Task: estimate the PBEsol result for monoclinic Y₂O₃ (#12) (at 5 GPa).
Answer: volume 13.1 Å³/atom
In experiments on Y2O3 (Ia-3) at ambient pressure, the volume is 14.91 Å³/atom (diffraction).

Q: What does vdW-DF-cx give for YNi₂Ge₂ (#139)?
A: The volume is 15.9 Å³/atom.

Q: What does PBEsol give for Cs₂ReCl₆ (#225)?
A: The volume is 29.6 Å³/atom.
When it is measured, the volume is 29.96 Å³/atom (diffraction).

Q: What does r2SCAN give for RuRh₄Ni₅ (#156) (+1.5% biaxial strain in the (0001) plane)?
A: The volume is 12.6 Å³/atom.

Task: estimate the r2SCAN result for Mg3Al2SiO8 (Cm) (-0.5% biaxial strain in the (010) plane).
Answer: volume 9.8 Å³/atom

Q: What does SevenNet-l3i5 (machine-learned potential) give for B20 RhGe (#198)?
A: The volume is 15.1 Å³/atom.
When RhGe (Pnma) is measured, the volume is 15.01 Å³/atom (diffraction).

Q: What does MACE-MPA-0 (machine-learned potential) give for CaCo₂P₂ (#139)?
A: The volume is 14.0 Å³/atom.

Q: What does rVV10 give for C10H12O8 (P-1) (at 4 GPa) (remark: doubtful: the cell isn't fully relaxed)?
A: The volume is 8.1 Å³/atom.
In the lab, C10H12O8 (P-1) at ambient pressure shows a volume of 9.75 Å³/atom (110 K, diffraction).

Q: What does r2SCAN give for ordered Sc₀.₂Al₀.₄Ga₀.₄N (#119) (Imm2 order with 0% unlike pairs)?
A: The volume is 11.6 Å³/atom.

Q: What does rVV10 give for FeV₂TeS₅ (#8)?
A: The volume is 19.2 Å³/atom.

Task: estimate the r2SCAN result for Sc₄CoRu₃C₈ (#121) (at 3 GPa).
Answer: volume 11.1 Å³/atom

Task: estimate the r2SCAN result for RuNi₃Co₂ (#156).
Answer: volume 11.3 Å³/atom

Q: What does PET-OMat-S (machine-learned potential) give for scheelite-type ScVO₄?
A: The volume is 10.8 Å³/atom.
In experiments on ScVO4 (I41/amd), the volume is 11.79 Å³/atom (296 K, diffraction).

Q: What does rev-vdW-DF2 give for Hf2Te3SCl4 (Cm)?
A: The volume is 26.7 Å³/atom.

Q: What does HSE06 give for SrGeBr₆ (#225)?
A: The volume is 42.0 Å³/atom.

Q: What does r2SCAN give for CaSF₆ (#12)?
A: The volume is 15.3 Å³/atom.

Task: estimate the PBEsol result for Cu₇Al (#139).
Answer: volume 11.8 Å³/atom

Task: estimate the HSE06 result for PuGa₂ (#191) (remark: doubtful: it relaxed to a cell whose proportions differ from the given one's by over 8%).
Answer: volume 21.0 Å³/atom

Task: estimate the PBEsol result for PtCuPTe₂ (#36) (-2% biaxial strain in the (100) plane).
Answer: volume 20.7 Å³/atom

Q: What does r2SCAN give for C54 TiGe2 (Fddd) (+0.5% biaxial strain in the (010) plane)?
A: The volume is 16.0 Å³/atom.
In experiments on unstrained TiGe2 (Fddd), the volume is 15.97 Å³/atom (diffraction).

Q: What does PET-MAD-S 1.6+D3(BJ) (machine-learned potential) give for CdAl₄Sb₄Se (#160) (+2.4% uniaxial strain along [11-20])?
A: The volume is 29.2 Å³/atom.

Task: estimate the PBEsol result for In₄Al₃P₄As₃ (#160) (at 1 GPa).
Answer: volume 23.9 Å³/atom

Task: estimate the r2SCAN result for Pb3HfTi2O9 (Pm).
Answer: volume 13.2 Å³/atom

Task: estimate the PBEsol result for RbCdSbCl₆ (#149) (-1.2% biaxial strain in the (0001) plane).
Answer: volume 32.2 Å³/atom

Task: estimate the r2SCAN result for Ga₆NP₄As (#156) (at 2.5 GPa).
Answer: volume 18.6 Å³/atom

Q: What does PET-MAD-S 1.6 (machine-learned potential) give for V3Ag (Pm-3m)?
A: The volume is 14.5 Å³/atom.

Q: What does MACE-MPA-0 (machine-learned potential) give for CuBaOH (#129)?
A: The volume is 14.9 Å³/atom.

Q: What does PBEsol give for K₂LiAg₃V₂O₈ (#81)?
A: The volume is 14.4 Å³/atom.

Q: What does PET-OMat-S (machine-learned potential) give for MoPt2-type VPt₂ (#71)?
A: The volume is 14.7 Å³/atom.
When it is measured, the volume is 14.39 Å³/atom (diffraction).

Task: estimate the PET-MAD-S 1.6 (machine-learned potential) result for ZnO (#156) (-1.2% uniaxial strain along [11-20]).
Answer: volume 11.8 Å³/atom
As measured, unstrained ZnO (P63mc) has a volume of 11.90 Å³/atom (293 K, diffraction).

Task: estimate the r2SCAN result for MnNiV₂O₇ (#5) (-3% uniaxial strain along [001]) (remark: not the ground state).
Answer: volume 11.9 Å³/atom

Task: estimate the PBEsol result for Cu4AgAl5 (P4/mmm) (-1.2% uniaxial strain along [110]).
Answer: volume 13.6 Å³/atom